PBE+D3 gives InGa$_{3}$As$_{3}$Sb (space group Cm) a V/N of 26 Å³/atom. PBEsol predicts that MoCu (space group R$\bar{3}$m) has a V/N of 14 Å³/atom. non-SCC DFTB (tight binding) gives 2H-SiC (space group P63mc) (-1% uniaxial strain along [0001]) a V/N of 10 Å³/atom. In experiments on unstrained SiC (P63mc), the volume is 10.34 Å³/atom (diffraction). SevenNet-l3i5 (machine-learned potential) gives Ba$_{2}$HfReO$_{6}$ (space group P4/mmm) a V/N of 14 Å³/atom. PBE+D4 predicts that zinc-blende AlN (uniaxial strain ∥ [111]: +1.5%) has a V/N of 11 Å³/atom. Measurements on unstrained AlN (P63mc) find a volume of 10.43 Å³/atom (diffraction). RPBE gives In$_{5}$GaN$_{5}$Sb (space group P3m1) a V/N of 18 Å³/atom. WC predicts that AuAg2In (space group Fm-3m) (at 3 GPa) has a V/N of 18 Å³/atom. PBE gives CuFeCl$_{4}$ (space group Cmmm) a V/N of 22 Å³/atom. PBEsol predicts that ordered Mg$_{0.5}$Zn$_{0.5}$O (space group R$\bar{3}$m) ((0001) biaxial strain, ε = -1.5%) has a V/N of 10 Å³/atom. PET-OMAD-S+D3(BJ) (machine-learned potential) gives Al2PAs (space group P-4m2) a V/N of 21 Å³/atom. PBEsol+D3(BJ) predicts that AlB$_{3}$N$_{4}$ (space group P$\bar{4}$3m) (uniaxial strain ∥ [111]: +1.5%) has a V/N of 7 Å³/atom. PET-OMAD-S (machine-learned potential) gives Li$_{3}$PS$_{4}$ (space group I$\bar{4}$2m) a V/N of 19 Å³/atom.